Calculated properties

Ti2Si (I4/mcm)
functional: r²SCAN
formation enthalpy: -0.71 eV per atom

HfW<sub>3</sub>N (P4/nmm)
functional: r²SCAN
atomic volume: 14.3 Å³ per atom

Ta<sub>2</sub>CuBe<sub>3</sub> (R-3m)
functional: r²SCAN
atomic volume: 11.9 Å³ per atom

cubic rubidium hexaiodotellurate
functional: r²SCAN+rVV10
crystallographic density D<sub>x</sub>: 4.54 g/cm^3
energy relative to the most stable decomposition products: 11 meV/atom
cohesion energy: 2.31 eV per atom

ZnF2 (I41/amd)
functional: r²SCAN
crystallographic density D<sub>x</sub>: 4.48 g/cm^3
energy relative to the most stable decomposition products: 42 meV/atom
cohesion energy: 3.63 eV per atom
expt.: ZnF2 (P42/mnm): cohesive energy 244.8 kcal/mol, or 3.539 eV per atom (298 K, atomization enthalpy); ZnF2 (tetragonal, P42/mnm): density 4.9 g/cm³

K<sub>4</sub>Li<sub>3</sub>Be<sub>3</sub>(BF<sub>4</sub>)F<sub>12</sub> (Cc)
functional: HSE06
calculated minimum direct band gap: 9.07 eV

GaGeP (P3m1)
functional: r²SCAN
crystallographic density D<sub>x</sub>: 4.53 g/cm^3
cohesion energy: 3.68 eV per atom

RbIn<sub>8</sub> (I4/mmm)
functional: r²SCAN+rVV10
atomic volume: 28.5 Å³ per atom

half-Heusler NbRuSb (F-43m), temperature: 300
functional: Boltzmann equation in PET-OMAD (on a structure that the potential relaxed and DFT didn't)
average κ<sub>L</sub> at 300 K (MLIP, BTE): 18.10 W/(m·K)
κ<sub>L</sub> along the highest-κ<sub>L</sub> direction (BTE, MLIP, 300 K): 18.10 W/(m·K)
smallest principal value of the MLIP-based BTE lattice thermal conductivity tensor at 300 K: 18.1 W/(m·K)
κ<sub>ph</sub> anisotropy ratio (max/min, 300 K, MLFF + BTE): 1.00
average lattice thermal conductivity without isotope scattering at 300 K from the Boltzmann transport equation with a machine-learned interatomic potential: 18.60 W/(m·K)
average phonon linewidth-to-frequency ratio at 300 K from the Boltzmann transport equation with a machine-learned interatomic potential: 0.4 %

Sc2TcIn (P4/mmm)
functional: r²SCAN
atomic volume: 19.6 Å³ per atom

RbAuSe (Cmcm)
functional: r²SCAN+rVV10
crystallographic density D<sub>x</sub>: 6.40 g/cm^3
energy relative to the most stable decomposition products: -43 meV/atom
cohesion energy: 3.26 eV per atom

tetragonal lanthanum oxychloride
functional: r²SCAN
formation enthalpy: -3.49 eV per atom
expt.: formation enthalpy -1014 kJ/mol, or -3.502 eV/atom (powder, average of published experimental values)

6R-lead iodide (R-3m), carriers: electrons
functional: a thermal average over PBEsol's bands (fitted to HSE06's, with spin-orbit coupling)
electron conductivity mass m*<sub>c</sub> from the HSE06 band structure: 0.447 m_0

Zn<sub>2</sub>Se<sub>4</sub>O<sub>9</sub> (P-1), gap: G0W0
functional: the Bethe-Salpeter equation (on r²SCAN's bands)
E<sub>b</sub>^BSE (lowest singlet exciton): 0.517 eV
first bright exciton energy above S<sub>1</sub>: 33 meV
offset above S<sub>1</sub> of the lowest singlet exciton that is not optically dark: 33 meV
total oscillator strength f<sub>tot</sub> of the first bright exciton: 1.98 per nm³
oscillator strength of the first bright exciton along its strongest polarization direction: 6.0 per nm³
ΔE<sub>ST</sub>: 1183.0 meV

KAg<sub>2</sub>P (P4/nmm)
functional: HSE06
calculated energy band gap: 1.21 eV

Dy3Sc2S6 (C2/m)
functional: r²SCAN
crystallographic density D<sub>x</sub>: 5.46 g/cm^3
energy relative to the most stable decomposition products: 7 meV/atom
Fermi-level density of states: 0.40 per eV per atom

YAlO3 (Pnma)
functional: r²SCAN
ion-clamped dielectric constant (r²SCAN): 3.84
expt.: electronic permittivity 3.7 (orthorhombic distorted perovskite (Pbnm), single crystal, along c, 300 K, spectroscopic ellipsometry)

Li9MgB9 (P-6m2)
functional: r²SCAN
ρ<sub>ph</sub>(300 K) along the most conductive axis: 4.48 μΩ cm
electrical resistivity anisotropy ratio (max/min): 10.36
phonon-limited resistivity at 77 K from the Ziman formula (r2SCAN): 1.19 μΩ cm
r2SCAN phonon-limited TCR at 300 K: 0.423 % per K
electron transport lifetime τ<sub>tr</sub> at 300 K (Drude model, r2SCAN): 17.0 fs
unscreened plasma frequency ω<sub>p</sub> from the r²SCAN functional: 5.05 eV

L10 ZrHg (P4/mmm)
functional: GGA-PBEsol
logarithmically averaged phonon energy ħω_log: 11.5 meV
λ<sub>L</sub> (clean limit): 42 nm
clean-limit coherence length: 693 nm
electron–phonon coupling constant times mean square phonon energy: 98 meV²

ScMnPd6 (Fm-3m)
functional: GGA-PBE
atomic volume: 15.6 Å³ per atom

ThPd<sub>3</sub> (Pm-3m)
functional: GGA-PBEsol
ρ(300 K) for 8 nm × 8 nm wire: 89.0 μΩ cm

Sn<sub>4</sub>TeSe<sub>3</sub> (Pm)
functional: vdW-DF3-opt2
magnetic moment per atom: 0.00 μ_B/atom

TlSbSe2 (P1)
functional: HSE06
calculated minimum direct band gap: 1.45 eV
expt.: TlSbSe2 (monoclinic, P21): band gap 0.82 eV (single crystal)

Rb<sub>5</sub>Na<sub>7</sub>Lu<sub>4</sub>F<sub>24</sub> (P2<sub>1</sub>)
functional: r²SCAN
total (electronic + ionic) dielectric constant: 9.1